Simulation summary

| compound | space group | system | functional | remark | result | lab value |
|---|---|---|---|---|---|---|
| trigonal MoSi2C3 | P3m1, no. 156 | - | GGA-PBEsol | - | unit cell dimension a 3.087 Å; c 16.16 Å; mass per unit volume 4.683 g cm⁻³; mean distance to the closest neighbouring atom 1.911 Å | - |
| beta-PbO2 | - | - | LDA | without LO-TO splitting | maximum zone-center phonon frequency (no LO-TO splitting) 620 cm-1 | highest zone-centre phonon = 653 cm⁻¹ (Raman) |
| orthorhombic GeF2 | Pnma, no. 62 | - | rev-vdW-DF2 | - | E_form -2.17 eV atom⁻¹ | GeF2 (P212121): formation enthalpy = -157.35 kcal/mol (298 K) |
| rhombohedral ordered PbHf0.5Ti0.5O3 | R3m, no. 160 | - | GGA-PBEsol | - | electron effective mass 1.15 m_e | - |
| orthorhombic SrZrO3 | Amm2, no. 38 | - | GGA-PBE | - | E_form -3.26 eV atom⁻¹ | SrZrO3 (Pnma): formation enthalpy = -3.6634 eV/atom (298 K) |
| triclinic CHfSiO6 | P1, no. 1 | (100)-plane biaxial strain: +2% | GGA-PBE | - | electron effective mass 1.97 m_e | - |
| cubic Nb2C | Fd-3m, no. 227 | - | SevenNet-0 (machine-learned potential) | - | V/N 14.4 Å^3/atom | - |
| orthorhombic CoGe2 | Cmmm, no. 65 | - | LDA | - | V/N 13.9 Å^3/atom | - |
| ZnIn2PbO6 | P-6m2 | - | GGA-PBE | - | E_form -1.13 eV atom⁻¹ | - |
| monoclinic MgZnSiO4 | C2/m, no. 12 | uniaxial [010] strain of -1% | rigid-ion Morse (force field) | - | strain-induced change in total energy 0.248 meV per atom; σ (uniaxial, tension positive) -0.758 GPa | - |
| BaCd2P2 | P-3m1 | +0.8% biaxial strain in the (0001) plane | HSE06 | - | calculated E_g^dir 1.180 eV | unstrained BaCd2P2 (P-3m1): band gap = 1.51 eV (extrapolated with Varshni's formula, for 0 K, by photoluminescence) |
| rhombohedral Ta5C2N3 | R-3m, no. 166 | - | GGA-PBEsol | - | density of states within about 0.2 eV of the Fermi energy 0.387 states/eV per atom | - |
| monoclinic Ta3VO10 | Pm, no. 6 | (001) in-plane biaxial strain of +3%, no out-of-plane cell relaxation | GGA-PBEsol | - | strain-induced change in total energy 25.35 meV per atom; ⟨σ_∥⟩ (tension positive) 9.648 GPa | - |
| tetragonal ordered Hf0.5Zr0.5SiO4 | I-4m2, no. 119 | (001)-plane biaxial strain: -3% | GGA-PBEsol | - | V/N 10.4 Å^3/atom | - |
| hcp Fe | P63/mmc | - | optB88-vdW | - | frequency of the lowest Γ-point optical mode (negative values denote imaginary frequencies) 249.8 cm-1 | - |
| monoclinic PbSi5N8 | Pm, no. 6 | - | r²SCAN | - | electron effective mass 0.57 m_e | - |
| PbP | - | 2D sheet | HSE06 | - | E_vac − E_CBM 4.49 eV | - |
| Al5P3As2 | R3m | - | GGA-PBEsol | - | harmonic mean of the directional hole effective masses 0.300 m_e | - |
| manganite (HMnO2) | - | +0.75% [100]/[010] shear strain | GGA-PBEsol | doubtful: the k-points may have missed a band edge, or a crossing of bands | calculated E_g^dir 0.850 eV | - |
| hexagonal Zr2TlC | P6_3/mmc, no. 194 | - | GGA-PBEsol | - | V/N 18.1 Å^3/atom | - |
| rhombohedral AgTaO3 | R-3c, no. 167 | - | GGA-PBEsol | doubtful | frequency of the lowest Γ-point optical mode (negative values denote imaginary frequencies) 56.43 cm-1 | - |
| anti-K2NiF4-type Ca4As2O | - | +2% axial strain along [001] at fixed cross-section | PBE+D3 | - | electron effective mass 0.26 m_e | - |
| cubic ordered Ba0.5Ca0.5ZrO3 | Fm-3m, no. 225 | - | GGA-PBE | doubtful | E_form -3.17 eV atom⁻¹ | - |
| β-CsCl | - | - | r²SCAN | - | mass per unit volume 3.249 g cm⁻³; mean distance to the closest neighbouring atom 3.504 Å; unit cell dimension a 7.008 Å; ⟨d⟩ from the Cl site to its 6 NNs 3.504 Å | density = 3.23 g/cm³ (halite type, high-temperature phase), a = 7.11 Å (β (rock salt), above 730 K) |